DFT results

* H2CdSiO4 (space group Pm): MACE-MPA-0 (machine-learned potential) volume 9 Å³/atom
* Zn<sub>2</sub>MgO<sub>3</sub> (space group P3m1), +3% biaxial strain in the (0001) plane: vdW-DF-C09 hole mass (harmonic mean over directions) 0.834 m_e
* ordered Sn<sub>0.25</sub>Ge<sub>0.75</sub> (space group P6<sub>3</sub>mc), -0.5% biaxial strain in the (0001) plane: PBEsol volume 26 Å³/atom
* Y<sub>4</sub>PN<sub>3</sub> (space group Pm-3m): PBE lowest optical phonon at the zone centre (negative if imaginary) -119.8 cm⁻¹
* FeSe (space group P4/nmm), -1.5% biaxial strain in the (001) plane, other dimensions held: rev-vdW-DF2 (remark: doubtful) density of states within about 0.2 eV of the Fermi level 0.785 states/eV per atom, mean Fermi velocity 2.454 10⁵ m/s, energy relative to the unstrained cell 4.744 meV/atom, mean in-plane stress, positive in tension -2.660 GPa
* LiBiTi2O6 (space group R3), +2% biaxial strain in the (0001) plane: PBEsol (remark: doubtful) hole mass (harmonic mean over directions) 2.115 m_e
* ordered AlP<sub>0.25</sub>As<sub>0.5</sub>Sb<sub>0.25</sub> (space group P3m1): revPBE+D3(BJ) (remark: doubtful: it includes the strain energy of another functional's geometry) energy of formation -0.2 eV/atom
* HgBrI (space group P-4m2): RPBE+D3 computed smallest direct gap 0.990 eV; vs lab value: HgBrI (alloy, Cmc21): band gap = 2.7 eV (approximate absorption edge from UV-vis diffuse reflectance)
* antifluorite Mg2Sn (space group Fm-3m): LDA (remark: doubtful) density of states within about 0.2 eV of the Fermi level 0.097 states/eV per atom
* defect chalcopyrite Ga<sub>2</sub>CdSe<sub>4</sub>, -0.5% biaxial strain in the (001) plane: PBE lattice constant a 5.839 Å, lattice constant c 11.04 Å, density 5.008 g/cm³, mean distance to the nearest neighbour 2.488 Å, shortest distance from Cd to its first shell of neighbours 2.682 Å, longest distance from Cd to its first shell of neighbours 2.682 Å; vs lab value: unstrained Ga2CdSe4 (I-4): a = 5.743, c = 10.756 Å (structure refinement); unstrained Ga2CdSe4 (defect chalcopyrite, I-4): density = 5.32 g/cm³
* InI (space group Cmcm): r2SCAN volume 38 Å³/atom; vs lab value: volume = 37.35 Å³/atom (diffraction)
* Zr6CoZn (space group Pm-3): PBEsol energy of formation -0.1 eV/atom
* AlCuAgCo (space group I-4m2): PBEsol energy of formation 0.0 eV/atom
* Cd3SeTe2 (space group Cm): PBEsol (remark: doubtful: the differences between the cells may be largely numerical noise or rounding) mean electron mass 0.05 m_e
* AgCsF<sub>3</sub> (space group I4/mcm), +2.4% biaxial strain in the (001) plane: vdW-DF-cx density of states within about 0.2 eV of the Fermi level 0.243 states/eV per atom, energy relative to the unstrained cell 3.791 meV/atom, mean in-plane stress, positive in tension 1.491 GPa
* WTaN<sub>2</sub> (space group Pmm2): r2SCAN density of states within about 0.2 eV of the Fermi level 0.386 states/eV per atom, mean Fermi velocity 5.177 10⁵ m/s
* CoNd2O4 (space group Fmmm, #69): r2SCAN (remark: not the ground state; doubtful: it includes the strain energy of another functional's geometry) energy of formation -2.8 eV/atom
* rock-salt MgTe: GLLB-SC hole mass (harmonic mean over directions) 0.356 m_e
* ordered Ba<sub>0.5</sub>Sr<sub>0.5</sub>ZrO<sub>3</sub> (space group Amm2), +0.5% uniaxial strain along [001]: PBEsol mean electron mass 0.54 m_e
* SrCl2 (space group Pnnm), on the lattice of CaCl2: PBEsol lowest optical phonon at the zone centre (negative if imaginary) -34.06 cm⁻¹, mean electronic relative permittivity 2.976, long-wavelength refractive index (mean over directions) 1.725; vs lab value: unstrained SrCl2 (Fm-3m): electronic permittivity = 2.86 (single crystal, 300 K, from classical oscillator fit to measured reflectivity, far-infrared reflectivity), refractive index = 1.65 (at 589 nm)
* Al2AsSb (space group R3m): r2SCAN (remark: without LO-TO splitting) top optical phonon 365 cm-1
* CsRbI8 (space group Pc), -2% biaxial strain in the (001) plane: PET-MAD-S 1.6 (machine-learned potential) energy relative to the unstrained cell 1.771 meV/atom, mean in-plane stress, positive in tension -0.328 GPa
* AuCl, two-dimensional crystal, +1% biaxial strain in its plane: PBE+D3 ionization energy 5.7 eV
* NbScCa<sub>2</sub>O<sub>6</sub> (space group I4/m): PBEsol energy of formation -3.2 eV/atom
* ordered AlSe<sub>0.875</sub>S<sub>0.125</sub> (space group Cm): HSE06 computed smallest direct gap 1.935 eV
* ordered Ge<sub>0.75</sub>Si<sub>0.25</sub>O<sub>2</sub> (space group Immm): PBE mean electron mass 0.25 m_e
* ordered Ge<sub>0.75</sub>Si<sub>0.25</sub> (space group P-4m2): rVV10 (remark: without LO-TO splitting) top optical phonon 376 cm-1
* MoO<sub>3</sub>, two-dimensional crystal, -1.5% biaxial strain in its plane: HSE06 computed smallest direct gap 3.585 eV
* Be (space group P63/mmc), -0.8% biaxial strain in the (0001) plane: PBEsol density of states within about 0.2 eV of the Fermi level 0.066 states/eV per atom, energy relative to the unstrained cell 1.590 meV/atom, mean in-plane stress, positive in tension -2.924 GPa
* GaLi (space group Fd-3m): LDA density of states within about 0.2 eV of the Fermi level 0.172 states/eV per atom, mean Fermi velocity 4.888 10⁵ m/s
* HfSi<sub>5</sub>N<sub>8</sub> (space group Pm), on the lattice of GeSi5N8: GFN1-xTB (tight binding) computed band gap 1.9 eV
* ZrHf<sub>2</sub>CN<sub>2</sub> (space group I4/mmm): RPBE computed band gap 0.0 eV